Simulation summary

Cu4TiS4 [P-43m] by DFT (r2SCAN) -> volume 17.2 Å³ per atom
Ge1 Lu2 Te1 [R3̄m, no. 166] by phonons alone in PBEsol, at 300 K -> electron MFP at 300 K 21.4 nm
Cu1 Rb2 Sb1 [Cmcm, no. 63] by r²SCAN+rVV10 -> principal EFG component V_zz at Cu -8.45 10²¹ V/m², field-gradient asymmetry (V_xx − V_yy)/V_zz at the Cu nucleus 0.13, ⁶³Cu NQR frequency 22.53 MHz, C_Q(⁶³Cu) 44.94 MHz
Al2 Mg1 S4 [R3̄m, no. 166] by hybrid DFT (HSE06) -> calculated minimum direct band gap 3.17 eV; vs measured: Al2 Mg1 S4 (Pnma): optical gap 4.33 eV (at 13 K, by optical absorption, on a single crystal)
B2 La1 Rh3 [P6/mmm, no. 191] by isotropic Eliashberg theory in PBEsol -> T_c (isotropic Migdal–Eliashberg) 5.0 K; vs measured: superconducting temperature 2.82 K (CaCu5 type)
Ca1 O6 Sr1 Te2 [P2₁/c, no. 14] by DFT (r2SCAN) -> decomposition energy ΔE_d (compound minus competing phases) 29 meV atom⁻¹
Al3 La1 Pd2 [P6/mmm, no. 191] by DFT (r2SCAN) -> magnetization M 0.00 μB/atom
Sr6AgInN2 [P-6m2] by DFT (r2SCAN) -> calculated band gap 0.00 eV